First-principles data

crystal & symmetry & case & method & remark & calculated smallest direct gap [eV] & experiment \\
\hline
InAlP$_{2}$ & Pmn2$_{1}$ & (100) face, 8.0 Å film & GGA-PBE & - & 2.104 & Al0.5In0.5P (alloy, F-43m): smallest direct gap = 2.69 eV (film, 5 K) \\
ScGaO$_{3}$ & Pnma & (001) face, 7.5 Å film & r²SCAN & - & 3.424 & - \\
PbSn3O4 & Amm2 & - & LDA & doubtful: the gap is so narrow that the bands may be crossed or inverted & 1.407 & - \\
InAs & Pa-3 & (001) surface, 11.1 Å film & WC & - & 0.418 & bulk InAs (zincblende, F-43m): band gap = 0.35 eV (300 K) \\
B$_{2}$NP & R3m & (11-20) face, 8.7 Å film & HSE & - & 1.851 & - \\
ScAlN$_{2}$ & Pmmn & (010) face, 8.7 Å film & GGA-PBEsol & - & 1.026 & - \\
GaAlO$_{3}$ & R-3 & (11-20) face, 4.9 Å film & GGA-PBEsol & - & 1.909 & GaAlO3 (alloy, R-3c): band gap = 6.45 eV (film, XPS energy-loss onset) \\
ScCdInO4 & R3m & (11-20) surface, 6.8 Å film & PBE0+D3(BJ)-ATM & - & 3.936 & - \\
Si$_{3}$Ge$_{2}$Sn & P3m1 & (11-20) face, 8.1 Å film, hydrogen-capped & HSE06@PBE & - & 1.798 & - \\
InGaSb$_{2}$ & P3m1 & (11-20) face, 8.9 Å film & HSE & - & 1.741 & bulk Ga0.5In0.5Sb (alloy, F-43m): band gap = 0.43 eV \\
BiSbSeTe$_{2}$ & R3m & 2D slab, 2 layers & GGA-PBE & - & 0.479 & - \\
TiO$_{2}$-II & Pbcn & (100) face, 11.3 Å film & r²SCAN & - & 2.899 & bulk TiO2 (anatase, I41/amd): smallest direct gap = 3.5 eV \\
rock-salt MgSe & - & (110) face, 3.9 Å film & PBEsol+D3 & - & 1.608 & bulk MgSe (zincblende, F-43m): band gap = 4.0 eV \\
Al$_2$GaInP$_4$ & Cm, #8 & - & HSE06@PBE & - & 2.465 & - \\
Zn$_{2}$SSe & Pmc2$_{1}$ & (010) face, 13.4 Å film & PBE0@PBE & doubtful: differences from other cells or methods may come from unequal k-meshes, smearings or other settings & 3.535 & - \\
CsKTe$_{3}$ & Cmc2$_{1}$ & (110) face, 20.8 Å film & HSE06@PBE & - & 1.076 & - \\
BaSiN$_{2}$ & Cmce & (001) face, 3.8 Å film & HSE06@PBE & - & 2.402 & bulk BaSiN2 (Cmce): band gap = 4.1 eV (powder, diffuse reflectance) \\
TaNbWS6 & Cm & sheet, 1 layer & PBE+D3(BJ) & doubtful: the gap is so narrow that the bands may be crossed or inverted & 0.317 & - \\
Li$_{2}$ClI & R-3m & (11-20) face, 10.0 Å film & HSE & - & 4.553 & - \\
Sc$_{2}$CSe & R3m & (11-20) face, 11.4 Å film & PBE0 & - & 2.550 & - \\
BiSb$_{3}$Se$_{3}$Te$_{3}$ & Cm & 2D slab, 1 layer & HSE & - & 1.346 & - \\
ScBi$_{2}$SbTe$_{6}$ & Cm & - & HSE & - & 1.096 & - \\
2H-MoTe$_{2}$ & P6$_{3}$/mmc & - & GLLB-SC & - & 1.366 & smallest direct gap = 1.03 eV (room-temperature photoluminescence) \\
galena (PbS) & Fm-3m & - & r2SCAN+rVV10 & - & 0.586 & smallest direct gap = 0.41 eV (rocksalt, 300 K, direct) \\